{"compound": "Pd12Re", "space_group": "Im-3", "method": "r²SCAN-L", "density of states within about 0.4 eV of the Fermi level [states/eV per atom]": 1.252}
{"compound": "HfSn2SiO8", "space_group": "Pmmn", "method": "DFT-r2SCAN", "formation energy [eV/atom]": -2.56}
{"compound": "NbTaTe", "space_group": "P4mm", "method": "HSE06+D3(BJ)", "elastic constant C33 [GPa]": 120.2, "elastic constant C44 [GPa]": 31.81, "Poisson's ratio (Hill average)": 0.294}
{"compound": "CuAlF6", "space_group": "R-3", "method": "SevenNet-l3i5 (machine-learned potential)", "remark": "without LO-TO splitting", "highest zone-center phonon [cm-1]": 571}
{"compound": "C4H10Cl2N10Zn", "space_group": "C2/c", "system": "(001) in-plane biaxial strain of +3.6%", "method": "HSE06+D3", "calculated smallest direct gap [eV]": 5.714, "energy relative to the unstrained cell [meV/atom]": 1.579, "mean in-plane stress, positive in tension [GPa]": 0.607}
{"compound": "Sn2Ag3Sb", "space_group": "P4/mmm", "method": "PET-OMat-S (machine-learned potential)", "formation energy [eV/atom]": 0.09}
{"compound": "PbBa4SeI2", "space_group": "P2/m", "system": "(001) in-plane biaxial strain of -3%", "method": "DFT-r2SCAN", "reflectance at 589 nm [%]": 23.04, "refractive index at 589 nm": 2.470, "extinction coefficient at 589 nm": 0.893, "refractive index at 193 nm": 1.827, "extinction coefficient at 193 nm": 1.428}
{"compound": "BaAg2SiS3Se", "space_group": "Cmm2", "method": "DFT-HSE06", "electron effective mass [m_e]": 0.23}
{"compound": "Pt2TaSe3Te3", "space_group": "Cm", "system": "P = 2 GPa", "method": "r²SCAN+D3(BJ)", "volume [Å³/atom]": 23.5}
{"compound": "AlCuCo", "space_group": "I4mm", "system": "P = 8 GPa", "method": "N12", "density of states within about 0.2 eV of the Fermi level [states/eV per atom]": 0.424, "mean Fermi velocity [10⁵ m/s]": 4.327}
{"compound": "Au2InGa4", "space_group": "C2/m", "method": "DFT-PBEsol", "volume [Å³/atom]": 19.5}
{"compound": "Dy2FeRu3Si4", "space_group": "C222", "method": "PBEsol+DMFT", "largest lasting moment of a d shell in the paramagnet [μB]": 0.349, "largest instantaneous moment of a d shell [μB]": 1.726, "mass enhancement of the quasiparticles": 1.199}
{"compound": "Pd5VSi", "space_group": "P4/mmm", "method": "DFT (LDA)", "remark": "doubtful: it includes the strain energy of another functional's geometry", "formation energy [eV/atom]": -0.44}
{"compound": "Pt4FeMn3", "space_group": "P4/mmm", "system": "in the Mn3FeCo4 lattice", "method": "DFT-HSE06", "density of states within about 0.2 eV of the Fermi level [states/eV per atom]": 0.335, "spin polarisation near the Fermi level [%]": -41.90, "largest spin moment on one atom [μB]": 4.003}
{"compound": "Ni2Pd3Ba", "space_group": "P6/mmm", "method": "DFT-r2SCAN", "volume [Å³/atom]": 17.6}
{"compound": "CrTa2", "space_group": "I4/mmm", "system": "[110] axis strained uniaxially by +1%", "method": "SCAN", "volume [Å³/atom]": 15.6}
{"compound": "Al5Ir4Mn", "space_group": "P4/mmm", "method": "SevenNet-0 (machine-learned potential)", "remark": "without LO-TO splitting", "highest zone-center phonon [cm-1]": 388}
{"compound": "ScTaZr6", "space_group": "P-6m2", "method": "DFT-PBEsol", "density of states within about 0.2 eV of the Fermi level [states/eV per atom]": 1.049}
{"compound": "In5Ag", "space_group": "I4/mcm", "system": "P = 1 GPa", "method": "DFT-HSE06", "remark": "doubtful", "density of states within about 0.4 eV of the Fermi level [states/eV per atom]": 0.321}
{"compound": "C8H4As2", "space_group": "P2_1/c", "method": "HSE06+D3(BJ)", "volume [Å³/atom]": 14.4}
{"compound": "Cu3Au", "space_group": "I4/mmm", "system": "[001] axis strained uniaxially by +3%", "method": "DFT-r2SCAN", "density of states within about 0.2 eV of the Fermi level [states/eV per atom]": 0.268, "mean Fermi velocity [10⁵ m/s]": 10.97, "energy relative to the unstrained cell [meV/atom]": 3.078, "uniaxial stress, positive in tension [GPa]": 2.500}
{"compound": "Pb2SnSiP4", "space_group": "I-4", "method": "SCAN+rVV10", "calculated smallest direct gap [eV]": 0.554}
{"compound": "LiNbO3-type magnesium titanate", "system": "[1-100] axis strained uniaxially by +2.25%", "observed": "unstrained MgTiO3 (R-3): volume = 10.26 Å³/atom (diffraction)", "method": "DFT-r2SCAN", "volume [Å³/atom]": 10.3}
{"compound": "AlKSiO4", "space_group": "I-4", "observed": "AlKSiO4 (phase not stated): density = 2.6 g/cm³ (specific gravity)", "method": "DFT-HSE06", "lattice constant a [Å]": 5.338, "lattice constant c [Å]": 7.619, "density [g/cm³]": 2.419, "mean distance to the nearest neighbour [Å]": 1.806, "shortest distance from K to its first shell of neighbours [Å]": 2.813, "longest distance from K to its first shell of neighbours [Å]": 2.813}